First-principles data

According to HSE06 hybrid DFT, pyrochlore La2Ti2O7 (Fd-3m) (+1% biaxial strain in the (001) plane) has a calculated bandgap of 4.4 eV. In experiments on unstrained La2Ti2O7 (monoclinic perovskite, P21), the band gap is 3.8 eV.

At the DFT (PBEsol) level, B2 CdAu (Pm-3m) shows a density of 14.02 g/cm3, an average nearest-neighbor distance of 2.877 angstrom, a cell parameter a of 3.322 angstrom and a ⟨d_NN⟩ (Cd site, 8-fold coordination) of 2.877 angstrom. In experiments on it, a = 3.32 Å. In experiments on CdAu (trigonal, P31m), the density is 14.02 g/cm³ (298 K, X-ray density, X-ray diffraction).

According to r2SCAN meta-GGA, Na2TaNbO6 (R3) (remark: doubtful: it includes the strain energy of another functional's geometry) has a ΔE_f of -2.8 eV/atom.

According to DFT (PBEsol), In6PAs4Sb (P3m1) (-1.2% uniaxial strain along [0001]) has a calculated bandgap of 0.0 eV.

According to DFT (PBEsol), orthorhombic ZrNiGe2 (Pmn21) (-1% biaxial strain parallel to (010)) has a cell parameter a of 3.866 angstrom, a cell length b of 6.020 angstrom, a cell parameter along the c axis of 5.375 angstrom, a density of 7.837 g/cm3, an average nearest-neighbor distance of 2.464 angstrom and a shortest Zr–neighbor distance in the first coordination shell of 2.672 angstrom.

At the HSE06 hybrid DFT level, GaSc3N4 (Pmm2) (at 8 GPa) shows a calculated lowest direct band-gap energy E_dir of 2.583 eV.

At the DFT (PBEsol) level, smithsonite (ZnCO3) (R-3c) (at 5 gigapascals) (remark: without LO-TO splitting) shows a highest Γ-point phonon frequency of 1428 1/cm. In the lab, ZnCO3 (R-3c) at ambient pressure shows a highest zone-centre phonon of 1408 cm⁻¹ (powder, Raman).

At the DFT (PBEsol) level, bcc Mo (at 6 gigapascals) shows a volume per atom of 15 A^3/atom. In the lab, Mo (Im-3m) at ambient pressure shows a volume of 15.59 Å³/atom (diffraction).

According to PBE+D3(BJ), SnO (Pmn21) (-1% uniaxial strain along [001]) has a direction-averaged hole mass m_h (harmonic mean) of 0.897 m0.

At the PBE0@PBE level, cubic CaZrO3 (Pm-3m) (at 6 gigapascals) shows a calculated bandgap of 6.0 eV.

According to DFT (PBEsol), 3R-CuInO2 has a shear modulus (VRH average) of 36.78 GPa, an E_Hill of 101.2 GPa, an elastic stiffness coefficient c11 of 179.1 GPa, an elastic stiffness coefficient c12 of 79.13 GPa and an elastic stiffness coefficient c13 of 108.9 GPa.

At the PET-OMAD-S (machine-learned potential) level, orthorhombic In2Ga2SeTe3 (Fmm2) (+2.4% biaxial strain parallel to (001)) shows a volume per atom of 28 A^3/atom.

At the DFT-LDA level, hexagonal ordered Hf0.5Zr0.5 (P-6m2) (+3% biaxial strain parallel to (0001)) shows a density of states N(E) averaged over approximately E_F ± 0.2 eV of 0.893 states/eV per atom, a strain energy of 19.70 meV atom⁻¹ and an avg. in-plane stress (+ = tension) of 4.872 GPa.

At the PET-MAD-S 1.6 (machine-learned potential) level, a sheet of GaTe (biaxial strain ε_∥ = -1%) (remark: without LO-TO splitting) shows a highest Γ-point phonon frequency of 292 1/cm.

According to MACE-MPA-0 (machine-learned potential), monoclinic TiTaAl2 (C2/m) has a softest optical mode frequency at q = 0 (negative if unstable) of 80.92 1/cm.

According to PET-MAD-S 1.6 (machine-learned potential), cubic Ca3PI3 (Pm-3m) has a longitudinal acoustic velocity (polycrystalline average) of 4.077 km/s, a S-wave velocity of the polycrystalline material of 2.424 km/s and a Debye temperature from elastic wave velocities of 247.6 K.